Calculated properties

| Compound | Symmetry | Functional | Remark | Result | experiment |
|---|---|---|---|---|---|
| Ga4P2AsSb | P3m1 | CAM-B3LYP | - | calculated bandgap 2.74 eV | - |
| B2 TiCo | - | PET-OMat-S (machine-learned potential) | without LO-TO splitting | top zone-centre optical mode 218 1/cm | - |
| TiAu2 | P2/m | r2SCAN meta-GGA | - | N(E) within ~0.4 eV of EF 0.731 states/eV per atom; spin polarisation of the electronic states near the Fermi level 30.84 %; highest zone-center phonon frequency of the computed cell 221.4 1/cm; highest spin moment of any atom 1.195 Bohr magnetons | - |
| Hg5ZnSe2Te4 | P3m1 | Stillinger-Weber (force field) | - | cell volume per atom 30.9 Å3/atom | - |
| CuLu3Sb2Te2 | P-4m2 | DFT (PBEsol) | - | orientationally averaged effective hole mass (harmonic average) 0.737 m_e | - |
| InAlS3 | R32 | DFT (PBEsol) | without LO-TO splitting | top zone-centre optical mode 369 1/cm | - |
| K4ZnBi2 | R-3m | SCAN+rVV10 | - | cell volume per atom 43.4 Å3/atom | K4ZnBi2 (C2221): volume = 40.82 Å³/atom (293 K, diffraction) |
| AgAlP2Se5S | P1 | rVV10 | without LO-TO splitting | top zone-centre optical mode 481 1/cm | - |
| In4Al2PAs5 | P3m1 | mBEEF | - | formation energy -0.42 eV atom⁻¹ | - |
| Ba2MnTeO6 | Fm-3m | PBEsol+U | not the ground state | highest spin moment of any atom 4.586 Bohr magnetons | ordered moment = 4.34 μB (for Mn, 2.1 K, neutron powder diffraction) |
| HgPtCl6 | C2/m | MACE-MPA-0+D3(BJ) (machine-learned potential) | - | arithmetic mean of the Voigt and Reuss shear moduli 8.31 GPa; Young's modulus (Voigt–Reuss–Hill average) 21.66 GPa; Poisson's ratio (Voigt–Reuss–Hill average) 0.303 | - |
| VPd2Cu | P4/mmm | SevenNet-l3i5 (machine-learned potential) | - | arithmetic mean of the Voigt and Reuss shear moduli 43.88 GPa; Young's modulus (Voigt–Reuss–Hill average) 119.0 GPa; single-crystal elastic constant C11 252.0 GPa; single-crystal elastic constant C12 98.99 GPa; single-crystal elastic constant C13 106.5 GPa; single-crystal elastic constant C33 152.0 GPa | - |
| RbNaTeBr6 | P312 | PBEsol+D4 | - | calculated lowest direct bandgap 2.577 eV | - |
| GaTaO4 | Cmmm | PET-OMAD-S (machine-learned potential) | - | arithmetic mean of the Voigt and Reuss shear moduli 98.68 GPa; Young's modulus (Voigt–Reuss–Hill average) 253.9 GPa; Poisson's ratio (Voigt–Reuss–Hill average) 0.287; polycrystalline P-wave velocity 6.427 km s⁻¹; polycrystalline transverse sound velocity 3.515 km s⁻¹; θD from elastic constants 526.2 K | - |
| BaCdPt2Ga | I-4m2 | HSE06 hybrid DFT | - | bulk modulus 80 GPa | - |
| NaPt2Te3 | R-3m | vdW-DF2 | - | calculated lowest direct bandgap 0.222 eV | - |